Simulation summary

## CuAl (Pm-3m), on the lattice of NiAl
PET-OMat-S (machine-learned potential) results
remark: without LO-TO splitting
ω_max(Γ): 301 cm-1

## CsPbI3 (P4/mbm)
rSCAN results
remark: doubtful: it includes the strain energy of another functional's geometry
heat of formation: -1.31 eV/atom
measured: CsPbI3 (Pnma): formation enthalpy = -538.9 kJ/mol (solution calorimetry in DMSO)

## hawleyite (cadmium monosulfide)
GGA-PBE results
atomic volume: 26.1 Å3/atom
measured: volume = 24.81 Å³/atom (diffraction)

## tetragonal O6SbSn2Ta (P4/mmm), P = 8 GPa
PET-OMAD-S (machine-learned potential) results
atomic volume: 13.2 Å3/atom

## rhombohedral BiMn2O6Sb (R3), spins antiparallel between neighbouring (0001) planes
GGA-PBE results
maximum atom-resolved spin moment: 3.988 μ_B

## trigonal Be5Cd3Hg3S12Zn (P31m), -1.5% (0001) biaxial strain
r²SCAN results
calculated electronic band gap: 1.08 eV

## PbSi2CGe2 (P3m1)
GGA-PBEsol results
atomic volume: 18.2 Å3/atom

## tetragonal FeMn2Ni9 (P4/mmm)
SevenNet-0 (machine-learned potential) results
elastic stiffness constant C44: 76.33 GPa

## BaHg2Si2Se7 (Pc)
PW91 results
remark: doubtful: it includes the strain energy of another functional's geometry
heat of formation: -0.66 eV/atom

## Heusler Co2MnSb
LDA (VWN) results
remark: doubtful
DOS within ~0.2 eV of EF: 0.636 states/eV per atom
electron spin polarization in an energy window around EF: -21.58 %

## orthorhombic C2NbPb2Sn (Imm2), P = 3 GPa
GGA-PBEsol results
atomic volume: 19.3 Å3/atom

## ZrNbCN (R3m)
GGA-PBE results
DOS within ~0.2 eV of EF: 0.339 states/eV per atom
Fermi-surface average of vF: 6.510 10⁵ m/s
orientationally averaged unscreened plasma frequency: 6.146 eV
unscreened plasma energy in the basal plane: 6.645 eV
free-carrier plasma energy in the c direction: 4.998 eV
(ρλ)_avg over directions: 9.512 10⁻¹⁶ Ω m²